Simulation summary

Compound & Space group & Case & Method & Remark & Top optical phonon [cm⁻¹] & observed \\
\hline
monoclinic arsenic triselenide & - & - & rVV10 & without LO-TO splitting & 256 & - \\
Pt$_4$NiAu & P4/mmm & - & MACE-MPA-0 (machine-learned potential) & without LO-TO splitting & 224 & - \\
NbAg$_4$ & I4/m & -1% equibiaxial strain in (001) & hybrid DFT (HSE06) & without LO-TO splitting & 184 & - \\
MgMo$_2$O$_4$ & Fd-3m & at 3 GPa & DFT (PBEsol) & without LO-TO splitting & 765 & - \\
IrAl$_7$ & Cmmm & - & hybrid DFT (HSE06) & without LO-TO splitting & 390 & - \\
niobium digermanide & I4/mmm & using the VGe$_2$ cell parameters & DFT (r2SCAN) & without LO-TO splitting & 258 & - \\
CaCuO$_2$ & P4/mmm & [110] axis strained uniaxially by +0.75% & DFT (PBEsol) & without LO-TO splitting & 593 & CaCuO2 (infinite-layer, P4/mmm): highest zone-centre phonon = 573 cm⁻¹ (film, 300 K, infrared reflectivity) \\
Ga$_5$Al$_3$Sb$_4$As$_4$ & Amm2 & - & DFT (r2SCAN) & without LO-TO splitting & 348 & - \\
Zn$_2$Mg$_2$SeTe$_3$ & R3m & ε = +2% along [11-20], all other strain components zero & DFT (r2SCAN) & without LO-TO splitting & 285 & - \\
Ca4AsSeSCl & I-4m2 & -1% uniaxial strain along [100] & DFT (r2SCAN) & without LO-TO splitting & 231 & - \\
LaNbSe$_4$ & C2/c & - & MACE-MPA-0 (machine-learned potential) & without LO-TO splitting & 223 & - \\
AlBiO3 & C2/m & +2% biaxial strain in the (001) plane, other dimensions held & hybrid DFT (HSE06) & without LO-TO splitting & 646 & - \\
ScInSe$_2$ & P6$_3$/mmc & +1% equibiaxial strain in (0001) & DFT (r2SCAN) & without LO-TO splitting & 287 & - \\
LiZrRuBi & F-43m & - & DFT (PBEsol) & without LO-TO splitting & 364 & - \\
ordered InAs$_{0.8}$Sb$_{0.2}$ & I-4m2 & [001] axis strained uniaxially by +0.8% & DFT (r2SCAN) & without LO-TO splitting & 221 & - \\
Ga2Al3Sb5 & Imm2 & - & DFT (r2SCAN) & without LO-TO splitting & 324 & - \\
LiMg$_2$NS & P4/mmm & - & PET-OMat-S (machine-learned potential) & without LO-TO splitting & 672 & - \\
CsKNaSb & P-3m1 & [11-20] axis strained uniaxially by -4.5% & PET-OMat-S (machine-learned potential) & without LO-TO splitting & 161 & - \\
Hf$_3$TiRh$_4$Bi$_4$ & P-43m & - & hybrid DFT (HSE06) & without LO-TO splitting & 216 & - \\
Ga$_5$N$_2$As$_2$Sb & R3m & biaxially strained by +2% in the (0001) plane, cell otherwise fixed & DFT (PBEsol) & doubtful: differences from other cells or methods may come from unequal k-meshes, smearings or other settings; without LO-TO splitting & 584 & - \\
Cs$_2$Li$_2$SeTe & P4mm & - & DFT (PBEsol) & without LO-TO splitting & 328 & - \\
LaAg$_5$F$_8$ & I-4m2 & - & hybrid DFT (HSE06) & without LO-TO splitting & 402 & - \\
LaNiBi & F-43m & under +3.6% shear between [001] and [110] & DFT (r2SCAN) & without LO-TO splitting & 139 & - \\
MgY$_2$ZrN$_4$ & I-42m & - & MACE-MPA-0 (machine-learned potential) & without LO-TO splitting & 631 & - \\